Simulation summary

NaLiCu2O2 [Immm] by PBEsol → volume per atom 13.3 A^3/atom
VTiTaC3 [I4mm] by PBEsol → volume per atom 9.9 A^3/atom
Sc4InAl3N8 [P2/m] by PBEsol → volume per atom 10.4 A^3/atom
Mn2RuGe [Ama2] by PET-OMat-S (machine-learned potential) → volume per atom 12.8 A^3/atom
Fe3Co2Ni [P2/m] by PBEsol → volume per atom 10.9 A^3/atom
Hf3S2Se2Te2 [C2] by r2SCAN+D3(BJ) → volume per atom 27.0 A^3/atom
Ga2PAs [Pmc21] by vdW-DF → volume per atom 23.8 A^3/atom
Li2H2SO5 [P2_1] by PBE+D3 → volume per atom 10.1 A^3/atom; vs experiment: volume 10.33 Å³/atom (diffraction)
CaCrO4 [I41/amd] by PBE → volume per atom 14.1 A^3/atom; vs experiment: volume 13.89 Å³/atom (diffraction)
tetragonal barium metatitanate [P4mm] by PBE+U → volume per atom 13.3 A^3/atom; vs experiment: volume 12.81 Å³/atom (298 K, diffraction)
CuInTe2 [C2/m] by PBE → volume per atom 25.4 A^3/atom; vs experiment: CuInTe2 (I-42d): volume 29.33 Å³/atom (diffraction)
ScIn3N4 [P-43m] by PET-MAD-S 1.6 (machine-learned potential) → volume per atom 15.4 A^3/atom